First-principles data

Formula	Space group	System	Method	Remark	Result	experiment
CdMnSe2	Pm, No. 6	biaxial ε∥ = +1%, (100) plane	PBE0	-	largest spin moment on one atom 4.487 μB	-
hP12-WB2	P63/mmc	-	PBE	-	volume 9.2 Å³/atom	volume = 8.91 Å³/atom (diffraction)
ordered CaCl1.5Br0.5	P-6m2, No. 187	-	PBEsol	-	lowest optical phonon at the zone centre (negative if imaginary) 29.94 cm⁻¹; mean electronic relative permittivity 2.624	-
La2PbHfO6	R-3, No. 148	-	r2SCANh	-	theoretical smallest direct gap 3.744 eV	-
Cd5Zn2SSe6	R3m	+4.5% biaxial strain in the (10-10) plane, other dimensions held	PBEsol	doubtful: the gap is so narrow that the bands may be inverted	mean electron mass 0.05 m_e	-
BaSb2	P6/mmm, No. 191	-	PET-MAD-S 1.6 (machine-learned potential)	-	elastic constant C44 9.72 GPa; Poisson's ratio (Hill average) 0.349; longitudinal speed of sound in a polycrystal 2.978 km/s; transverse speed of sound in a polycrystal 1.435 km/s; elastic Debye temperature 144.5 K	-
Mg2Cd2HgS5	P3m1, No. 156	-	PET-OMat-S (machine-learned potential)	-	lowest optical phonon at the zone centre (negative if imaginary) 17.94 cm⁻¹	-
Zn3SiO5	P4/nmm, No. 129	+1% biaxial strain in (001), no Poisson relaxation	PBE	doubtful	hole mass (harmonic mean over directions) 1.498 m_e	-
3C-SiC	-	-	GW (G₀W₀@PBE)	-	theoretical smallest direct gap 5.609 eV	smallest direct gap = 6.0 eV (cubic, 300 K)
HgCd2SeTe2	P3m1	-	PBEsol	-	energy of formation -0.34 eV/atom	-
CuGaSTe	R3m, No. 160	-	PET-MAD-S 1.6 (machine-learned potential)	-	lowest optical phonon at the zone centre (negative if imaginary) 54.13 cm⁻¹	-
ordered NiGe0.125Si0.875	Pm, No. 6	under uniaxial strain of +1.5% in the [100] direction	PBE	doubtful	energy relative to the unstrained cell 1.344 meV/atom	-
CaGeCrO4	Pnma	-	r2SCAN	-	largest spin moment on one atom 3.710 μB	-
Au2CuIn	Pmmm, No. 47	-	PET-OMat-S (machine-learned potential)	-	lowest optical phonon at the zone centre (negative if imaginary) 33.35 cm⁻¹	-
ordered Sc0.8In0.2N	Immm, No. 71	biaxial ε∥ = +0.8%, (010) plane	PBE	-	longest distance from In to its first shell of neighbours 2.369 Å; strain normal to the (010) plane -0.537 %	-
YAl4BN6	P3m1, No. 156	-	PBE	doubtful	hole mass (harmonic mean over directions) 1.007 m_e	-
InGaO3	R32	-1% biaxial strain in the (0001) plane	PBEsol	-	lattice constant a 5.231 Å; lattice constant c 14.05 Å; density 6.960 g/cm³; mean distance to the nearest neighbour 2.023 Å; shortest distance from O to its first shell of neighbours 1.971 Å; longest distance from O to its first shell of neighbours 2.081 Å	-
RbLaTa2O7	P4/mmm, No. 123	biaxial ε∥ = +3%, (110) plane	r2SCAN	-	strain normal to the (110) plane -1.638 %	-
NbS2	-	sheet, +3% uniaxial strain in its plane, at right angles to a shortest lattice vector, other dimensions held	PBE	-	theoretical band gap 0.00 eV	-
Zn2SSe	-	sheet	PBEsol	doubtful	work function 4.89 eV	-
Al2B3N4Sb	Cm, No. 8	-	PET-OMAD-S (machine-learned potential)	-	lowest optical phonon at the zone centre (negative if imaginary) -26.70 cm⁻¹	-
HfZrO4	I41/a	-	r2SCAN	-	energy relative to the Pban structure 0.290 meV/atom	-
TaW2N3	Amm2	+1.5% biaxial strain in the (100) plane	PBEsol	-	lattice constant a 2.847 Å; lattice constant b 2.916 Å; lattice constant c 15.16 Å; density 15.59 g/cm³; mean distance to the nearest neighbour 2.201 Å; shortest distance from Ta to its first shell of neighbours 2.209 Å	-
ErCo4In6	I-42m, No. 121	-	PBE	-	energy of formation -0.07 eV/atom	-